First-principles data

Calculations on Ag3Sn (I4/mmm) with CHGNet 0.3.0 (machine-learned potential) yield a volume per atom of 19.5 Å³ per atom. Measurements on Ag3Sn (Pmmn) find a volume of 18.49 Å³/atom (diffraction). Calculations on PtTeBr2 (P21/m) with rev-vdW-DF2 yield a volume per atom of 29.2 Å³ per atom. Calculations on RbKIn2PbSn (Imm2) with BLYP yield a volume per atom of 40.1 Å³ per atom. Calculations on AuAgIn2 (Pm) with GGA-PBEsol (remark: doubtful: it relaxed to a cell whose proportions differ from the given one's by over 8%) yield a volume per atom of 20.4 Å³ per atom. With r2SCAN meta-GGA, we obtain for Na2LiInBrCl5 (P1) a volume per atom of 25.8 Å³ per atom. With DFT-LDA, we obtain for RuAg (Pmma) a volume per atom of 14.8 Å³ per atom. Calculations on Zr2SSeTe2 (P3m1) with r²SCAN+D3(BJ) yield a volume per atom of 27.5 Å³ per atom. With r2SCAN meta-GGA, we obtain for NaRhF6 (R-3) (-2.4% biaxial strain in the (0001) plane) a volume per atom of 13.7 Å³ per atom. Calculations on TiZrTa2Si2 (I4mm) with r²SCAN+SOC yield a volume per atom of 17.4 Å³ per atom. Calculations on Ba3SiO5 (P-43m) with GGA-PBEsol yield a volume per atom of 17.9 Å³ per atom. Measurements on Ba3SiO5 (I4/mcm) find a volume of 16.62 Å³/atom (diffraction). Calculations on Ag2AuGaF6 (C2/m) with r2SCAN meta-GGA yield a volume per atom of 14.0 Å³ per atom. With DFT-LDA, we obtain for YPb2 (Cmcm) (+1.5% biaxial strain in the (100) plane) a volume per atom of 26.6 Å³ per atom. When unstrained YPb2 (Cmcm) is measured, the volume is 27.77 Å³/atom (diffraction). With GGA-PBEsol, we obtain for Si2GeSn (R3m) (at 2 GPa) a volume per atom of 23.3 Å³ per atom. Calculations on Rb2Cd2F4BrCl (I4mm) (at 2 GPa) with MACE-MPA-0+D3(BJ) (machine-learned potential) yield a volume per atom of 21.6 Å³ per atom. With PET-OMat-S (machine-learned potential), we obtain for zinc oxide (ZnO) (P3m1) (+2.4% biaxial strain in the (0001) plane) a volume per atom of 12.8 Å³ per atom. Measurements on unstrained ZnO (P63mc) find a volume of 11.90 Å³/atom (298 K, diffraction). With WC, we obtain for Mo3Rh2Cu3 (P-4m2) a volume per atom of 13.6 Å³ per atom. With MACE-MPA-0 (machine-learned potential), we obtain for InGa2N2As (Imm2) (+1.5% biaxial strain in the (001) plane) (remark: doubtful: it relaxed to a cell whose proportions differ from the given one's by over 8%) a volume per atom of 16.5 Å³ per atom. With r2SCAN meta-GGA, we obtain for B2 VRu (Pm-3m) (-1% biaxial strain in the (111) plane) a volume per atom of 13.2 Å³ per atom. Experiment gives unstrained VRu (Pm-3m) a volume of 13.50 Å³/atom (diffraction). With GAM, we obtain for MoPtNi2 (I4/mmm) a volume per atom of 13.2 Å³ per atom. With r2SCAN meta-GGA, we obtain for rock-salt mercury selenide (Fm-3m) a volume per atom of 23.6 Å³ per atom. Experiment gives HgSe (F-43m) a volume of 27.98 Å³/atom (diffraction). With SevenNet-0 (machine-learned potential), we obtain for YHfCu2 (P4/mmm) a volume per atom of 18.8 Å³ per atom. With PET-OMat-S+D3(BJ) (machine-learned potential), we obtain for SnSiO4 (Cmmm) (at 5 GPa) a volume per atom of 9.8 Å³ per atom. Calculations on NaLiAgAs (F-43m) with r2SCAN meta-GGA yield a volume per atom of 17.4 Å³ per atom. With rigid-ion Morse (force field), we obtain for BaMgO2 (P4/mmm) a volume per atom of 16.5 Å³ per atom. With SOGGA, we obtain for AgSbSe (Pnma) a volume per atom of 28.0 Å³ per atom. Calculations on V5Pt (Cmmm) with r²SCAN+rVV10 yield a volume per atom of 13.3 Å³ per atom. With r2SCAN meta-GGA, we obtain for gallium monoxide (GaO) (F-43m) a volume per atom of 13.6 Å³ per atom. Calculations on BeCd2ZnSe4 (R3m) with PET-OMAD-S (machine-learned potential) yield a volume per atom of 23.7 Å³ per atom. With r2SCAN meta-GGA, we obtain for NaLi2BrI2 (I4/mmm) (at 3 GPa) a volume per atom of 24.3 Å³ per atom. Calculations on KAlTe2 (I4/mcm) with GGA-PBEsol yield a volume per atom of 31.1 Å³ per atom. With r²SCAN+SOC, we obtain for Sc2PdAu3 (P4mm) a volume per atom of 17.8 Å³ per atom. With GGA-PBEsol, we obtain for Na2LiZr3Rh3Sn3 (Imm2) a volume per atom of 17.3 Å³ per atom.